Within HSE06 hybrid DFT, scheelite SrWO4 (space group I4_1/a) (-1.5% uniaxial deformation along [110]) is found to have a volume of 15 Å3/atom.
Nb4Zn3 (space group P6/mmm) was studied in r2SCAN meta-GGA, where its volume equals 16 Å3/atom.
Li2CaNb2O7 (space group I4/mmm) was studied in DFT (PBEsol), where its volume equals 12 Å3/atom.
Ti2NbNi3Cu3Al3 (space group Imm2) (5 GPa) was studied in DFT (PBEsol), where its volume equals 13 Å3/atom.
Within HSE12s, CuAuLi8 (space group I4_1/a) ((001) in-plane biaxial strain of -0.5%) is found to have a volume of 17 Å3/atom.
When CH8AsN3O4 (P21/c) at ambient pressure is measured, the volume is 9.58 Å³/atom (295 K, diffraction). Within PET-MAD-S 1.6+D3(BJ) (machine-learned potential), CH8AsN3O4 (space group P2_1/c) (2 GPa) is found to have a volume of 8 Å3/atom.
Nb2AlC MAX phase (space group P6_3/mmc) was studied in PET-MAD-S 1.6 (machine-learned potential), where its volume equals 15 Å3/atom.
Within r2SCAN meta-GGA, RuCu3Al4 (space group Cmmm) is found to have a volume of 13 Å3/atom.